{"compound": "sinoite (disilicon dinitride oxide)", "method": "HSE06", "bulk modulus [GPa]": 144}
{"compound": "MnI2 (manganese(II) iodide)", "space_group": "P-3m1, No. 164", "method": "PBE+U", "cell length a [Å]": 4.224, "c-axis length [Å]": 7.816, "experimental value": "a = 4.16, c = 6.82 Å (CdI2 type)"}
{"compound": "Bi4O3(BO3)2", "space_group": "P21/c", "method": "PBE0", "theoretical band gap [eV]": 4.80, "experimental value": "band gap 3.02 eV"}
{"compound": "Ba2ZrS4", "space_group": "I4/mmm", "method": "r2SCAN-L", "ΔH_f [eV/atom]": -2.16}
{"compound": "Ce3Ga3Ge2O10S3", "space_group": "P-62c, No. 190", "method": "RPBE", "ΔH_f [eV/atom]": -1.97}
{"compound": "rhombohedral B4C", "space_group": "R-3m", "method": "PET-OMat (a learned potential that was trained on PBE), at its own relaxed structure and not DFT's", "ΔH_f [eV/atom]": 0.00, "experimental value": "formation enthalpy -71.1 kJ/mol (298.15 K)"}
{"compound": "SiP2O7", "space_group": "Pa-3", "method": "r2SCANh", "theoretical band gap [eV]": 7.77}
{"compound": "K3Cu3Th2S7", "space_group": "Cmcm, No. 63", "method": "HSE06, corrected for spin-orbit coupling", "theoretical min. direct gap [eV]": 2.42, "experimental value": "optical gap 2.49 eV (at an unstated temperature, by optical spectroscopy)"}